First-principles data

compound	symmetry	method	bulk modulus B_0 [GPa]	expt.
Cd2HgSeTe2	I-4m2	Stillinger-Weber (force field)	46	-
zinc-blende MgS	-	r²SCAN	61	MgS (Fm-3m): bulk modulus 78.9 GPa (powder, high-pressure equation of state)
ScInGa2Al3N7	Cm	MACE-MPA-0 (machine-learned potential)	159	-
ordered Hf0.5Zr0.5NbSn	Fmm2	r²SCAN	133	-